Within PET-OMat-S (machine-learned potential), PbCdSn2Te2Se2 [Pmmm] is found to have a highest zone-center phonon frequency of the computed cell of 129.3 1/cm.
Within DFT (PBEsol), VH4O2I2 [C2/m] is found to have a highest zone-center phonon frequency of the computed cell of 3408 1/cm and a largest on-site spin moment of 2.598 Bohr magnetons.
CaZn3PS2Cl [Immm] was studied in SevenNet-0 (machine-learned potential), where its highest zone-center phonon frequency of the computed cell equals 375.4 1/cm.
KUO3 [Pm-3m] was studied in DFT (r2SCAN), where its highest zone-center phonon frequency of the computed cell equals 820.1 1/cm and its largest on-site spin moment equals 1.081 Bohr magnetons. Measurements on KUO3 (Pm-3m) find an ordered moment of 0.2 μB (for U, low-temperature neutron powder diffraction).
ordered Sn0.25Si0.75O2 [P-4m2] was studied in rigid-ion Morse (force field), where its highest zone-center phonon frequency of the computed cell equals 1081 1/cm.
Ta2NbRu3GeSi2 [Amm2] was studied in PET-MAD-S 1.6 (machine-learned potential), where its highest zone-center phonon frequency of the computed cell equals 402.1 1/cm.
Within PET-MAD-S 1.6 (machine-learned potential), Hf3TiGa2Si4 [Cm] is found to have a highest zone-center phonon frequency of the computed cell of 468.5 1/cm and an energy of mixing ΔE_mix (reference states: Hf2GaSi2 and Ti2GaSi2, both in space group Immm) of 8.657 meV/atom.
Ba4Bi7Sb [P2/m] was studied in MACE-MPA-0 (machine-learned potential), where its highest zone-center phonon frequency of the computed cell equals 101.4 1/cm and its energy of mixing ΔE_mix (reference states: BaBi2 and BaSb2, both in space group Fd-3m) equals 0.680 meV/atom.
MgBe3Te4 [P-43m] was studied in SevenNet-l3i5+D3(BJ) (machine-learned potential), where its highest zone-center phonon frequency of the computed cell equals 442.5 1/cm and its energy of mixing ΔE_mix (reference states: BeTe and MgTe, both in space group F-43m) equals 58.05 meV/atom.
MgZnGe4O10 [C2] was studied in MACE-MPA-0 (machine-learned potential), where its highest zone-center phonon frequency of the computed cell equals 815.2 1/cm and its energy of mixing ΔE_mix (reference states: MgGe2O5 and ZnGe2O5, both in space group C2/c) equals -0.852 meV/atom.
Hf5NbPd4Al6 [Amm2] was studied in PET-OMAD-S (machine-learned potential), where its highest zone-center phonon frequency of the computed cell equals 312.1 1/cm.
Cu8Te3SeS4 [P1] was studied in PET-OMAD-S (machine-learned potential), where its highest zone-center phonon frequency of the computed cell equals 349.1 1/cm and its energy of mixing ΔE_mix (reference states: Cu2TeS and Cu2SeS, both in space group Cmc21) equals 0.550 meV/atom.
Within SevenNet-0 (machine-learned potential), ScAlGeSe [I-4m2] is found to have a highest zone-center phonon frequency of the computed cell of 302.3 1/cm.
Sn2CdPb2SeTe4 [Amm2] was studied in PET-OMAD-S (machine-learned potential), where its highest zone-center phonon frequency of the computed cell equals 145.3 1/cm.
Within DFT (PBEsol), PbGeGa2F10 [C2] is found to have a highest zone-center phonon frequency of the computed cell of 617.8 1/cm.
CsRbInBiI6 [F-43m] was studied in PET-OMat-S (machine-learned potential), where its highest zone-center phonon frequency of the computed cell equals 111.5 1/cm.
Within SevenNet-0 (machine-learned potential), Cd2TeSe [P-4m2] is found to have a highest zone-center phonon frequency of the computed cell of 155.5 1/cm and an energy of mixing ΔE_mix (reference states: CdSe and CdTe, both in space group F-43m) of 8.448 meV/atom.
Within MACE-MPA-0 (machine-learned potential), BaIn6AlGa [P4mm] (remark: doubtful: it relaxed to a cell whose proportions differ from the given one's by over 8%) is found to have a highest zone-center phonon frequency of the computed cell of 232.2 1/cm and an energy of mixing ΔE_mix (reference states: BaIn6Ga2 and BaIn6Al2, both in space group P4/mmm) of 0.073 meV/atom.
Within rigid-ion Morse (force field), ZrSnGe2Si4O16 [Cm] is found to have a highest zone-center phonon frequency of the computed cell of 979.9 1/cm and an energy of mixing ΔE_mix (reference states: SnGeSi2O8 and ZrGeSi2O8, both in space group Pm) of -4.494 meV/atom.
Within SevenNet-0 (machine-learned potential), Cu2Pt2NiAl5 [Amm2] is found to have a highest zone-center phonon frequency of the computed cell of 329.3 1/cm.
Sb4SiS8 [F-43m] was studied in DFT (PBEsol), where its highest zone-center phonon frequency of the computed cell equals 462.9 1/cm, its median optical transition energy equals 3.606 eV, its ν_VRH equals 0.426, its longitudinal sound speed in the polycrystalline material equals 3.579 km/s, its shear sound speed (polycrystalline) equals 1.285 km/s and its Debye temperature from elastic constants equals 148.3 K.
Within DFT (PBEsol), Al4AsP3 [Pm-3m] is found to have a highest zone-center phonon frequency of the computed cell of 301.4 1/cm and an energy of mixing ΔE_mix (reference states: AlAs and AlP, both in space group Fm-3m) of 14.59 meV/atom.
Ti2AgAu3 [Imma] was studied in EAM (force field), where its highest zone-center phonon frequency of the computed cell equals 240.6 1/cm.
Within DFT (PBEsol), Al3SbAs2 [Imm2] is found to have a highest zone-center phonon frequency of the computed cell of 350.4 1/cm.